## Au2Rb6O in P21/c, #14
r2SCAN meta-GGA results
average volume per atom: 42.8 A^3/atom

## C14H13NOS in P21
r2SCAN+rVV10 results
average volume per atom: 9.1 A^3/atom

## Cs2H2Cl3F in Fmm2
r2SCAN+rVV10 results
E_form: -1.76 eV atom⁻¹

## C7H4ONBr in P21, #4
r2SCAN+rVV10 results
average volume per atom: 11.3 A^3/atom
expt.: volume = 11.71 Å³/atom (100 K, diffraction)

## Pt4PdMo in C2/m, #12
r2SCAN meta-GGA results
small-sphere absorption in water over the 400–700 nm range: 8.1 μm²/μm³
small-sphere absorption in water over the 700–1350 nm range: 2.7 μm²/μm³

## InSn3 in I4/mmm
r2SCAN meta-GGA results
mean net atomic charge of In from Bader analysis: 0.14 e
mean net atomic charge of Sn from Bader analysis: -0.05 e

## Pd3TiLa2Ge4 in P-4m2, #115
r2SCAN meta-GGA results
ε_2 at 3 eV excluding the intraband (Drude) term: 10
ε_2 at 5 eV excluding the intraband (Drude) term: 8.8

## FeMn3La2Si4 in P-4m2, #115
r2SCAN meta-GGA results
G-modulus: 73.5 GPa
elastic modulus (E): 174 GPa
Poisson's ratio: 0.18
crystal density: 5.65 g cm⁻³
bulk modulus: 91.4 GPa
universal anisotropy factor A_U: 0.21